## B1 lanthanum antimonide, (001) biaxial strain, ε = +0.5%
PBEsol results
lowest optical phonon frequency at Γ (imaginary shown as negative): 127.1 cm⁻¹

## HfNbV$_{2}$O$_{8}$ (P2/m, monoclinic), (001) biaxial strain, ε = +1.5%
LDA results
mean atomic volume: 10.8 Å^3/atom

## Fe$_{4}$TeSeO$_{12}$ (Cmmm, orthorhombic)
PBEsol results
DOS near E$_{F}$ (about ±0.4 eV): 0.491 states/eV per atom
spin polarization ratio near the Fermi energy: -48.63 %
maximum site-projected spin moment: 1.128 Bohr magnetons

## selenium (Se) (C2/m, monoclinic), at 1.5 GPa
PBE results
calculated electronic band gap: 0.00 eV
experiment: Se (P3121) at ambient pressure: band gap 1.8 eV (298 K)

## SrNbO$_{3}$ (Pm$\bar{3}$m, cubic), at 20 GPa
PBEsol results
mean atomic volume: 11.9 Å^3/atom
experiment: SrNbO3 (Pnma) at ambient pressure: volume 13.07 Å³/atom (diffraction)

## In8P3As5 (Amm2), Amm2 order with 42% unlike pairs
r2SCAN results
mean atomic volume: 27.4 Å^3/atom

## Sr2ZrSnO6 (P4/m), +0.5% biaxial strain in the (110) plane
PBEsol results
hole eff. mass (directional harmonic avg.): 1.129 m_e
strain energy: 0.627 meV/atom
direction-averaged in-plane stress σ$_{ip}$ (positive for tension): 1.736 GPa

## CuAu-ordered In$_{0.5}$Ga$_{0.5}$Sb
r2SCAN+D4 results
remark: without LO-TO splitting
highest phonon wavenumber at q = 0 (without LO–TO splitting): 206 cm⁻¹

## Nb$_{3}$Mo$_{3}$AgAl (Pmm2, orthorhombic), uniaxially strained by +2.4% along [010]
PET-OMat-S (machine-learned potential) results
mean atomic volume: 17.0 Å^3/atom

## CuO$_{4}$I (I$\bar{4}$2m, tetragonal)
r2SCAN+rVV10 results
remark: doubtful
DOS near E$_{F}$ (about ±0.2 eV): 0.214 states/eV per atom

## MnP-type nickel monosilicide (Pnma, orthorhombic)
PBE results
DOS near E$_{F}$ (about ±0.2 eV): 0.256 states/eV per atom

## ordered Cd$_{0.5}$Hg$_{0.5}$S (P$\bar{4}$m2, tetragonal), uniaxially strained by -2% along [110]
PBEsol results
unit-cell parameter a: 4.127 Å
length of lattice vector c: 5.894 Å
volumetric mass density: 6.242 g/cm3
avg. NN distance r$_{NN}$: 2.530 Å
d$_{min}$(Cd–first shell): 2.525 Å
longest center-to-vertex distance in the Cd coordination polyhedron: 2.525 Å

## SiC$_{7}$ (P$\bar{4}$3m, cubic), (001)-plane biaxial strain: +2.4%, cell clamped out of plane
PBE results
avg. NN distance r$_{NN}$: 1.658 Å
d$_{min}$(C–first shell): 1.636 Å
longest center-to-vertex distance in the C coordination polyhedron: 1.788 Å

## Co$_{3}$NiSi$_{4}$ (R3, rhombohedral), (0001) biaxial strain, ε = -3%
PBEsol results
DOS near E$_{F}$ (about ±0.2 eV): 0.414 states/eV per atom

## Cs$_{2}$HgO$_{2}$ (I4/mmm, tetragonal), (001) biaxial strain, ε = +1%
PET-MAD-S 1.6 (machine-learned potential) results
strain energy: 0.543 meV/atom
direction-averaged in-plane stress σ$_{ip}$ (positive for tension): 0.302 GPa

## InGa2N3 (R3), +2.4% biaxial strain in the (0001) plane, other dimensions held
PBE results
hole eff. mass (directional harmonic avg.): 0.201 m_e
strain energy: 15.74 meV/atom
direction-averaged in-plane stress σ$_{ip}$ (positive for tension): 7.757 GPa